Calculated properties

According to SevenNet-l3i5 (machine-learned potential), AgCu2SbTe4 [I-42m, No. 121] has an elastic modulus C44 of 13.41 GPa, a ν_VRH of 0.384, a longitudinal sound velocity vl (polycrystalline) of 3.125 km s⁻¹, an isotropic aggregate VS of 1.357 km s⁻¹ and an elastic-constant Debye temperature TD of 146.2 K. According to GGA-PBEsol, In7P4Sb3 [R3m, No. 160] has an E_form of -0.09 eV/atom. At the WC level, SrMg2AsSb [P3m1, No. 156] shows a computed energy gap of 0.91 eV. At the GGA-PBEsol level, ordered Ba0.5Sr0.5MoO4 [Pm, No. 6] (biaxial ε∥ = +0.8%, (100) plane) shows a wavenumber of the lowest-lying optical phonon at the Brillouin zone centre (negative if imaginary) of 41.60 1/cm. At the GGA-PBEsol level, Heusler TiAu2In shows an average Fermi velocity of 3.863 10⁵ m/s, a VRH shear modulus G of 24.79 GPa, a Hill Young's modulus EH of 70.34 GPa, an elastic modulus C11 of 148.2 GPa, an elastic modulus C12 of 142.4 GPa and an elastic modulus C44 of 69.35 GPa. According to LDA, Ga2AlAsSb2 [P3m1, No. 156] (remark: without LO-TO splitting) has a highest-frequency Γ mode without LO–TO splitting of 335 1/cm. According to r2SCAN+D3(BJ)-ATM, Li2SrSnTeSe3 [Cm, No. 8] has a mh* (harmonic average over directions) of 0.686 m0. According to r²SCAN, NbPd2Zn [I4/mmm, No. 139] has a bulk modulus B of 187 GPa. According to r²SCAN, MgRuIrSn [F-43m, No. 216] has an intrinsic resistivity at 300 K of 3.5 μΩ·cm. At the PET-OMAD-S (machine-learned potential) level, Mg4PdAl [I422, No. 97] shows a VRH shear modulus G of 21.07 GPa, a Hill Young's modulus EH of 56.43 GPa, an elastic modulus C11 of 69.66 GPa, an elastic modulus C12 of 57.89 GPa, an elastic modulus C13 of 39.83 GPa and an elastic modulus C33 of 114.0 GPa. At the PBEsol+SOC level, Cu2MgSiTe4 [I-42m, No. 121] shows a me* of 0.08 m0. At the PET-MAD-S 1.6 (machine-learned potential) level, ordered In0.25Ga0.75P0.25Sb0.75 [P3m1, No. 156] shows an E_form of -0.20 eV/atom. At the GGA-PBEsol level, MnW3V8 [P-4m2] shows a density of states within about 0.4 eV of the Fermi energy of 0.821 states/eV per atom, a spin polarization near the Fermi level of 28.65 %, a VRH shear modulus G of 85.25 GPa, a Hill Young's modulus EH of 226.8 GPa, a highest Γ-point phonon frequency of the simulation cell of 452.8 1/cm and a maximum site-projected spin moment of 2.449 Bohr magnetons. At the HSE level, SrYAgS2Se [Cmcm, No. 63] shows a volume of 24.4 Å³/atom. According to HSE12, TaNbAu [P4/nmm, No. 129] (keeping the TaNbPd lattice) has a computed energy gap of 0.00 eV. According to SCAN, MgCuAl [I4mm, No. 107] has an E_form of -0.16 eV/atom. According to HSE, Mo2AlNi [Cmmm, No. 65] has a spin polarization near the Fermi level of -6.82 % and a maximum site-projected spin moment of 0.599 Bohr magnetons. According to r²SCAN, Pb3Sn3Se2Te4 [C2/m, No. 12] has a computed energy gap of 0.35 eV. At the r²SCAN level, ordered Sn0.6Si0.3Ge0.1 [R3m, No. 160] (uniaxial strain ε = +0.5% along [11-20]) shows an average Poisson strain of -0.147 %. According to r²SCAN, MoCo2Al3 [P4/mmm] has a computed energy gap of 0.00 eV. According to GGA-PBEsol, B2NP [P-4m2, No. 115] has an elastic-constant Debye temperature TD of 1303 K. At the GGA-PBEsol level, ScTiAl6 [Fm-3m, No. 225] shows a volume of 16.1 Å³/atom. At the HSE level, GaAl2P2Sb [I-4m2, No. 119] (pressurized to 2 GPa) shows a computed minimum vertical band gap of 1.747 eV. At the HSE level, ZrAuGe2 [P4/nmm] shows a wavenumber of the lowest-lying optical phonon at the Brillouin zone centre (negative if imaginary) of 15.13 1/cm. At the PET-OMAD-S (machine-learned potential) level, Ta [Im-3m] (-1% biaxial strain in the (111) plane) shows a volume of 17.6 Å³/atom. As measured, unstrained Ta (Im-3m) has a volume of 18.01 Å³/atom (diffraction). At the PET-OMAD-S (machine-learned potential) level, SiO2 [C222_1, No. 20] (pressurized to 4 GPa) shows a volume of 13.0 Å³/atom. As measured, SiO2 (C2221) at ambient pressure has a volume of 15.08 Å³/atom (diffraction). At the GGA-PBEsol level, Fr2Ag3Cl5 [C2/m, No. 12] shows a volume of 28.5 Å³/atom. According to vdW-DF2, Ta2ZnGa3 [R-3m, No. 166] has a density of states within about 0.2 eV of the Fermi energy of 0.292 states/eV per atom. At the PET-OMAD-S (machine-learned potential) level, Mo5NbRh2 [P-4m2, No. 115] shows an E_form of -0.05 eV/atom. According to r²SCAN, ordered Mg0.25Hg0.75S0.5Se0.5 [R3m, No. 160] has a wavenumber of the lowest-lying optical phonon at the Brillouin zone centre (negative if imaginary) of 18.30 1/cm. At the r2SCAN+rVV10 level, HfAu2 [I4/mmm, No. 139] shows a density of states within about 0.2 eV of the Fermi energy of 0.478 states/eV per atom and an average Fermi velocity of 3.258 10⁵ m/s. According to GGA-PBEsol, LaAgOSe [P4/nmm, No. 129] (remark: doubtful) has an average electronic part of the relative permittivity of 7.914 and a mean long-wavelength refractive index of 2.813.